Calculated properties

SbIn2P3 (P-6m2); DFT (LDA) (remark: doubtful: it includes the strain energy of another functional's geometry); formation energy 0.1 eV/atom
ordered MnGa0.75Al0.25 (Pmmm, orthorhombic); RPBE; density of states within about 0.2 eV of the Fermi level 0.516 states/eV per atom; spin polarisation near the Fermi level -40.19 %; largest spin moment on one atom 2.648 μB
ordered Hf0.5Ti0.5O2 (P-4m2, tetragonal); r2SCAN+rVV10 (remark: doubtful: it includes the strain energy of another functional's geometry); formation energy -3.6 eV/atom; vs lab value: HfTiO4 (orthorhombic alpha-PbO2 type, disordered, Pbcn): formation enthalpy = -2034 kJ/mol (powder, 298 K, oxide-melt solution calorimetry with tabulated oxide enthalpies)
LiTi3Se6 (P-3m1), -1.2% biaxial strain in the (0001) plane; PBE+D3(BJ); calculated band gap 0.0 eV
LiBiPb2O6 (R3, rhombohedral); PET-MAD-S 1.6 (machine-learned potential); volume 14 Å³/atom
ScCu2 (I4/mmm, tetragonal), under 15 GPa pressure; RPBE; volume 14 Å³/atom
α-gallium oxide; WC; volume 10 Å³/atom; vs lab value: Ga2O3 (C2/m): volume = 10.44 Å³/atom (273 K, diffraction)
WSeTe (P-6m2); DFT (PBEsol) (remark: doubtful: it includes the strain energy of another functional's geometry); formation energy -0.2 eV/atom
Nb3Si (Pm-3m); DFT (LDA) (remark: doubtful: it includes the strain energy of another functional's geometry); formation energy -0.3 eV/atom
Sc2AlN3 (P-3m1, trigonal), P3m1 ordering, 17% unlike pairs; MACE-MPA-0 (machine-learned potential); formation energy -1.7 eV/atom
molybdenum ditelluride (MoTe2), 2D slab; DFT (PBE); electron affinity 3.8 eV
Bi2FeAlO6 (P4/mmm), at 6 GPa; DFT (r2SCAN) (remark: doubtful); largest spin moment on one atom 2.034 μB